We ran DFT (PBEsol) on CsKNa2TeSe in Pm and found that its ΔE_f is -1.0 eV/atom.
When Ta3Mo2Fe(110) surface in P4/mmm (6.7 Å thick film) is calculated with r2SCAN meta-GGA (remark: doubtful), the vacuum work function is 4.7 eV.
We ran HSE06 hybrid DFT on neutral Te on the Zn site (Te_Zn) (next to 3 Se and 1 Te) in ordered ZnSe0.5Te0.5 in R3m (28 atoms per supercell, pure elements as reference) and found that its formation energy E_f is 3.3 eV.
When Sb substituting for Te in Hg2STe in P-4m2 (1 in 8) is calculated with vdW-DF3-opt2 (remark: doubtful: it includes the strain energy of another functional's geometry), the substitution energy is 0.8 eV.
When AlTaSeS3 in C2/m is calculated with HSE06+D3(BJ) (remark: doubtful), the computed band-gap energy is 0.3 eV.
We ran DFT (PBEsol) on Ge substituting for In (Ge_In) (next to 4 As) in ordered InAs0.75Sb0.25 in Pmm2 (site fraction 1/16) and found that its computed energy separation between the highest filled and lowest empty states is 0.000 eV.
We ran r2SCAN+rVV10 on a neutral missing Se atom (v_Se) (site 6 of 6) in KP2BiSe6 in P2_1 (40-site supercell) and found that its computed largest energy gap near the Fermi level is 1.518 eV and its computed energy separation between the highest filled and lowest empty states is 1.518 eV.
We ran r2SCAN meta-GGA on O substituting for N (O_N) (site 1 of 2) in Al4N3P in Cmc2_1 (site fraction 1/18) and found that its substitution energy is -1.4 eV.
When Cs2KNiF6(110) surface in Fm-3m (6.3 Å thick film) is calculated with DFT (PBEsol), the net magnetic moment μ is 0.1 μ_B/atom.
We ran HISS on CaMnSb2(100) surface in P4/nmm (6.4 Å thick film) (remark: not the ground state) and found that its density of states N(E) averaged over approximately E_F ± 0.2 eV is 0.428 states/eV per atom, its near-E_F spin polarization is 31.12 % and its highest spin moment of any atom is 3.862 μ_B.
In the lab, MnN (θ, tetragonally distorted rocksalt, I4/mmm) shows an ordered moment of 3.3 μB (for Mn, 298 K, neutron powder diffraction). When rock-salt MnN in Fm-3m is calculated with HSE06 hybrid DFT (remark: not the ground state), the highest spin moment of any atom is 3.780 μ_B.
We ran DFT-LDA on a neutral Br vacancy (site 4 of 4) in ferroelectric α-K2ZnBr4 in P21 (28-atom cell, from the pure elements) (remark: doubtful: it includes the strain energy of another functional's geometry) and found that its formation energy E_f is 3.8 eV.
When Li4SrAs2 in R-3m is calculated with PET-OMAD-S+D3(BJ) (machine-learned potential), the c44 is 29.27 GPa, the Hill-averaged Poisson ratio is 0.163, the polycrystalline P-wave velocity is 5.098 km/s, the transverse acoustic velocity v_T in polycrystalline form is 3.235 km/s and the Debye temperature from elastic constants is 407.8 K.
When Ir substituting for Rh (Ir_Rh) in Sc3Rh2In3 in P-62m (site fraction 1/6) is calculated with PET-OMat-S (machine-learned potential), the substitution energy is 0.0 eV.
We ran DFT (PBEsol) on Li2TlAsSe2S2 in Fmm2 and found that its V/N is 23 Å^3/atom.
We ran MACE-MPA-0 (machine-learned potential) on a neutral S vacancy (site 3 of 4) in PbSnS2 in C2/m (48-atom cell, from the pure elements) and found that its formation energy E_f is 1.3 eV.
When Lu substituting for Sc (Lu_Sc) (14-fold site) in Sc4O in C2/c (site fraction 1/24) is calculated with BEEF-vdW, the density of states N(E) averaged over approximately E_F ± 0.4 eV is 1.409 states/eV per atom.
When Nb2Mo3(110) surface in P4/mmm (4.5 Å thick film) is calculated with r2SCAN meta-GGA (remark: doubtful), the density of states N(E) averaged over approximately E_F ± 0.2 eV is 1.463 states/eV per atom.
When a 2D form of Mg2VI6 in C2/m (N = 2 layers) is calculated with HSE12, the reciprocal of the direction-averaged inverse hole effective mass is 1.058 mₑ and the highest spin moment of any atom is 2.825 μ_B.
We ran DFT-LDA on Ge6AsNO8F6 in R3 and found that its electron band mass is 2.36 mₑ.
When Ce2Br5 in P21/m is calculated with MS1, the net magnetic moment μ is 0.4 μ_B/atom.
Experimentally, undoped ScCuO2 (3-layer polytype, R-3m) has an optical gap of 3.88 eV (powder, UV-vis absorption spectra). We ran vdW-DF3-opt2 on La substituting for Sc in delafossite ScCuO2 in R-3m (1 in 13) and found that its computed largest energy gap near the Fermi level is 2.282 eV and its computed energy separation between the highest filled and lowest empty states is 2.282 eV.
We ran MVS on Ta substituting for Hf in Hf3Ti3GeSi2 in P31m (1 in 9) and found that its density of states N(E) averaged over approximately E_F ± 0.4 eV is 0.462 states/eV per atom.
When AgZnVO4 in I-4 is calculated with mBEEF, the electron band mass is 1.44 mₑ.
When TaMoSe4 in Pm is calculated with r2SCAN+D3(BJ), the V/N is 21 Å^3/atom.
We ran HSE06 hybrid DFT on the (100) surface of BaPt4Al4 in I4/m (8.7 Å film) (remark: doubtful) and found that its density of states N(E) averaged over approximately E_F ± 0.2 eV is 0.435 states/eV per atom.
We ran PET-OMat-S (machine-learned potential) on ZrRuRhGa in F-43m and found that its G_VRH is 89.09 GPa, its E_VRH is 230.2 GPa, its c11 is 302.3 GPa, its c12 is 125.4 GPa, its c44 is 89.54 GPa and its Hill-averaged Poisson ratio is 0.292.
We ran r2SCAN meta-GGA on a neutral missing Ir atom (v_Ir) in IrCu3 in P6_3/mmc (24-site supercell) and found that its average outward displacement of the defect's nearest neighbors is -0.034 angstrom and its greatest distance moved by any host atom is 0.049 angstrom.
When CaCu2Si in P6_3/mmc is calculated with r2SCAN+rVV10, the ΔE_f is -0.3 eV/atom.
We ran HSE06 hybrid DFT on Ti substituting for vanadium (Ti_V) (site 1 of 2) in Zr3V3C in Fd-3m (site fraction 1/12) (remark: doubtful: the cell isn't fully relaxed) and found that its density of states N(E) averaged over approximately E_F ± 0.4 eV is 0.874 states/eV per atom.
We ran B3LYP on Mg substituting for vanadium (Mg_V) in TiVO3 in R3c (site fraction 1/8) and found that its computed largest energy gap near the Fermi level is 1.308 eV, its computed energy separation between the highest filled and lowest empty states is 1.308 eV, its total spin moment per cell is 3 μ_B and its highest spin moment of any atom is 2.272 μ_B.
We ran SevenNet-l3i5 (machine-learned potential) on Ta2Co2AlSb(110) surface in I-42d (8.2 Å thick film) and found that its γ_surf is 1.6 J m⁻².